| crystal | space group | case | functional | average volume per atom [Å³/atom] | observed |
|---|---|---|---|---|---|
| Ti6SeO5 | P-62m, no. 189 | - | MACE-MPA-0 (machine-learned potential) | 10.8 | - |
| Cs4Ca2Te3S | Cm, no. 8 | - | HSE | 47.7 | - |
| ScRhAg2 | I4/mmm, no. 139 | - | DFT-LDA | 15.8 | - |
| AgGaSnO4 | I-4, no. 82 | - | r²SCAN | 16.3 | - |
| beta-lead(IV) oxide | - | - | r²SCAN | 14.1 | volume 13.87 Å³/atom (diffraction) |
| BaBi2Te4 | R-3m, no. 166 | - | rVV10 | 38.3 | - |
| LiAg3I4 | I-42m | +3% biaxial strain in the (001) plane | GFN1-xTB (tight binding) | 34.9 | - |
| IGZO (InGaZnO4) | R3m, no. 160 | uniaxial strain ∥ [11-20]: -3% | optPBE-vdW | 12.1 | - |
| wurtzite zinc(II) sulfide | - | uniaxial strain ∥ [1-100]: -4.5% | GGA-PBEsol | 18.8 | unstrained ZnS (P63mc): volume 19.81 Å³/atom (diffraction) |
| Ti3InC | Cmmm, no. 65 | - | GGA-PBEsol | 15.4 | - |
| aluminum orthovanadate (AlVO4) | C2/m, no. 12 | - | r2SCAN-L | 10.6 | - |
| InGaB2N3Sb | Cm, no. 8 | - | MACE-MPA-0 (machine-learned potential) | 16.9 | - |
| rutile TiO2 | P42/mnm | - | GGA-PBEsol | 10.3 | volume 10.39 Å³/atom (300 K, diffraction) |
| manganese disulfide (MnS2) | P-3m1, no. 164 | - | rVV10 | 18.1 | MnS2 (Pa-3): volume 18.76 Å³/atom (diffraction) |
| W2C | I4/mcm | - | HSE | 11.8 | - |
| Cs4TlI4Cl | I4, no. 79 | uniaxial strain ∥ [100]: -1.6% | GGA-PBEsol | 50.2 | - |